Computed values

According to DFT (LDA), LaIrGe3 (I4mm, tetragonal) has a V/N of 19.1 Å³/atom.
At the PET-OMat-S+D3(BJ) (machine-learned potential) level, CrSbO4 (Cmcm, orthorhombic) (remark: not the ground state) shows a V/N of 12.5 Å³/atom.
At the CHGNet 0.3.0 (machine-learned potential) level, BaPbTi2O6 (P4/mmm) shows a V/N of 12.8 Å³/atom.
At the vdW-DF-cx level, NiAuSn8 (C222) shows a V/N of 24.4 Å³/atom.
According to DFT-PBE, Hf3ZrO8 (P-42m, tetragonal) (uniaxial [001] strain of -1%) has a V/N of 11.2 Å³/atom.
According to DFT (LDA), WMoSe4 (P-3m1, trigonal) (P = 1.5 GPa) has a V/N of 19.3 Å³/atom.
According to PET-OMat-S (machine-learned potential), SiGe (R-3m, rhombohedral) has a V/N of 21.9 Å³/atom.
According to DFT (LDA), CuSnS2 (P4mm, tetragonal) has a V/N of 19.1 Å³/atom.
In the lab, unstrained Ga2O3 (C2/m) shows a volume of 10.44 Å³/atom (273 K, diffraction). According to GFN1-xTB (tight binding), alpha-Ga2O3 (R-3c) (+2% biaxial strain in the (0001) plane) has a V/N of 10.7 Å³/atom.
Experiment gives GeO2 (P3221) a volume of 13.54 Å³/atom (298 K, diffraction). According to DFT-r2SCAN, alpha-quartz GeO2 (P3_221, trigonal) has a V/N of 13.6 Å³/atom.
At the PET-OMat-S (machine-learned potential) level, TaWRe2P4 (Amm2, orthorhombic) shows a V/N of 14.7 Å³/atom.
According to DFT-PBEsol, ScTa (Pmmn, orthorhombic) has a V/N of 19.7 Å³/atom.
At the PET-OMAD-S (machine-learned potential) level, SbGa2P2As (Imm2) shows a V/N of 22.2 Å³/atom.
At the PET-OMat-S (machine-learned potential) level, Ni4GeS8 (F-43m, cubic) shows a V/N of 17.5 Å³/atom.
Experimentally, Ag (Fm-3m) at ambient pressure has a volume of 16.87 Å³/atom (diffraction). At the LAK level, fcc Ag (P = 1.5 GPa) shows a V/N of 19.0 Å³/atom.
At the MACE-MPA-0 (machine-learned potential) level, Al3In2N5 (R-3m, rhombohedral) shows a V/N of 10.3 Å³/atom.